rock-salt TiC in Fm-3m; PW91; volume 10.2 Å³/atom; vs observed: volume = 10.13 Å³/atom (diffraction)